DFT results

compound	space group	system	method	volume [Å³ per atom]	experimental value
InGaPAs	Cm	biaxially strained by -1.5% in the (001) plane	DFT (PBE)	25	-
MnRuCo2Ge2	P-3m1	-	DFT (PBE)	13	-
LaYGa2O6	R32	-	DFT (PBE)	12	-
MgAuF3	Pm-3m	-	WC	12	-
ZnTe	P63/mmc	-	PET-OMat-S (machine-learned potential)	24	ZnTe (F-43m): volume 28.22 Å³/atom (diffraction)
Al2Sn2O7	C2/m	-	MACE-MPA-0 (machine-learned potential)	13	-
CuFeCoAu	Pmm2	biaxially strained by -0.8% in the (001) plane	DFT (PBE)	13	-
V2WMoS8	Pmm2	-	PBE+D3(BJ)	17	-